DFT results

YRu₂P₂ (yttrium ruthenium phosphide) (space group I4/mmm, #139); DFT-PBE; cell volume per atom 16 Å^3/atom
Gd-Pt-Tl compound Gd₂PtTl (space group P4/mmm, #123); DFT (r2SCAN); magnetization M 2.8 μB/atom
GdCu₂Br₅ (gadolinium copper bromide) (space group I4/m, #87); r2SCAN+rVV10; crystallographic density D_x 5.24 g/cm^3; crystal binding energy relative to isolated atoms 3.66 eV per atom
Re₆BeB₂ (rhenium beryllium boride) (space group I4/mcm, #140); DFT (r2SCAN); K_0 377 GPa
Na₂S (sodium sulfide) (space group P-62m, #189), compare: structure; DFT-PBEsol; V_0 (PBEsol) 20.84 Å^3/atom; E_form at the PBEsol level -1.037 eV per atom [lab value: Na2S (Fm-3m): volume 23.39 Å³/atom (diffraction), formation enthalpy -89.8 kcal/mol (291 K)]
TaCo₂B₄ (tantalum cobalt boride) (space group P4₂/nmc, #137); DFT (r2SCAN); cell volume per atom 8 Å^3/atom
Zr₃Be₂C₄ (zirconium beryllium carbide) (space group R-3m, #166); DFT (r2SCAN); magnetization M 0.0 μB/atom
KCuHfS₃ (potassium copper hafnium sulfide) (space group Cmcm, #63); DFT (r2SCAN); formation enthalpy -1.5 eV per atom
cubic perovskite TlMnCl3 (space group Pm-3m); DFT (r2SCAN); crystallographic density D_x 4.85 g/cm^3; energy relative to the most stable decomposition products 8 meV/atom; crystal binding energy relative to isolated atoms 3.31 eV per atom [lab value: TlMnCl3 (phase not stated): density 4.74 g/cm³ (297 K, immersion in n-dodecane)]
Ba₃Rh₂O₇ (barium rhodium oxide) (space group I4/mmm, #139); DFT (r2SCAN); crystallographic density D_x 7.05 g/cm^3; energy relative to the most stable decomposition products 50 meV/atom; crystal binding energy relative to isolated atoms 5.07 eV per atom; DOS(E_F) 0.48 per eV per atom
ThFe₂Si₂ (thorium iron silicide) (space group I4/mmm, #139); DFT-PBE; formation enthalpy -0.7 eV per atom
SrTh₂O₄(O₂) (space group P6₃/mmc, #194); DFT (r2SCAN); crystallographic density D_x 7.91 g/cm^3; crystal binding energy relative to isolated atoms 6.72 eV per atom
NaLi₂BN₂ (space group Pnnm, #58); DFT (r2SCAN); cell volume per atom 10 Å^3/atom
HCl₃O₅ (space group P1, #1); r2SCAN+D4; cell volume per atom 18 Å^3/atom
Mg6Ni2Sn (space group Immm); DFT (r2SCAN); formation enthalpy -0.1 eV per atom
Ti-Co-Bi compound TiCoBi (space group F-43m, #216); hybrid DFT (HSE06); calculated smallest direct band-gap energy E_g,dir 2.17 eV
KLa₂MnS₅ (potassium lanthanum manganese sulfide) (space group I4/mcm, #140); DFT (r2SCAN); magnetization M 0.4 μB/atom
Li9Mg3Ge4 (space group Pmm2); DFT-PBE; cell volume per atom 18 Å^3/atom
MgMnN₂ (magnesium manganese nitride) (space group Fd-3m, #227); DFT (r2SCAN); formation enthalpy -0.8 eV per atom
Pb₂BeO₃ (lead beryllium oxide) (space group R32, #155); r2SCAN+rVV10; exfoliation energy per unit area 14.2 meV/Å²
K7Fe2F11 (space group Cmmm); r2SCAN+U; maximum atomic magnetic moment μ_max 3.40 μ_B; magnetisation μ_0M 0.00 T; E(lowest non-FM order) − E(FM) -33 meV per magnetic atom
CsCuSe (cesium copper selenide) (space group Cmcm, #63); DFT (r2SCAN); crystallographic density D_x 4.39 g/cm^3; energy relative to the most stable decomposition products 65 meV/atom
CsCoF₄ (cesium cobalt fluoride) (space group P4/mbm, #127); r2SCAN+U; cell volume per atom 16 Å^3/atom [lab value: CsCoF4 (I-4c2): volume 16.69 Å³/atom (diffraction)]
BaGd2NiO5 (space group Immm); a test of r2SCAN+U's magnetic order (no splitting calculated); average altermagnetic spin splitting (HSE06) 0.000 eV